DFT results

r2SCAN+rVV10 gives monoclinic CsH2PO4 [P21] a calculated energy gap of 6.03 eV.

DFT (r2SCAN) gives orthorhombic ytterbium aluminum sulfide YbAl2S4 [Cccm] a calculated energy gap of 1.06 eV.

DFT (r2SCAN) gives cubic magnesium copper arsenide MgCuAs [F-43m] a calculated energy gap of 0.00 eV.

hybrid DFT (HSE06) predicts that trigonal cesium bismuth bromide Cs3Bi2Br9 [P-3m1] has a calculated energy gap of 3.12 eV. In experiments on Cs3Bi2Br9 (P-3m1), the optical gap is 2.58 eV (layered vacancy-ordered triple perovskite, powder, 300 K, diffuse reflectance).

r2SCAN+rVV10 gives tetragonal lithium beryllium phosphide LiBeP [P4/nmm] a calculated energy gap of 1.50 eV.

hybrid DFT (HSE06) gives tetragonal rubidium aluminum bromide RbAlBr4 [I41/a] a calculated energy gap of 5.29 eV.

DFT (r2SCAN) gives orthorhombic K2TeSe2 [Imm2] a calculated energy gap of 0.82 eV.

DFT (r2SCAN) predicts that cubic Ba-Ag compound BaAg [Pm-3m] has a calculated energy gap of 0.00 eV.

hybrid DFT (HSE06) predicts that elpasolite K2NaScF6 has a calculated energy gap of 9.18 eV.

hybrid DFT (HSE06) predicts that rhombohedral potassium calcium iodide KCaI3 [R-3] has a calculated energy gap of 5.30 eV.

hybrid DFT (HSE06) predicts that WFeSi [F-43m] has a calculated energy gap of 0.59 eV.

hybrid DFT (HSE06) gives monoclinic Hg3SiF6 [C2/m] a calculated energy gap of 2.79 eV.

DD-r2SCANH with spin-orbit coupling gives orthorhombic calcium gallium oxide Ca2Ga2O5 [Ima2] a calculated energy gap of 5.37 eV.

hybrid DFT (HSE06) predicts that tetragonal cadmium indium aluminum sulfide Cd2InAlS4 [I-42m] has a calculated energy gap of 1.02 eV.

DFT (r2SCAN) predicts that tetragonal BaAg2GeSi [I4mm] has a calculated energy gap of 0.00 eV.

hybrid DFT (HSE06) predicts that ZnAuVO4 [I-4] has a calculated energy gap of 2.51 eV.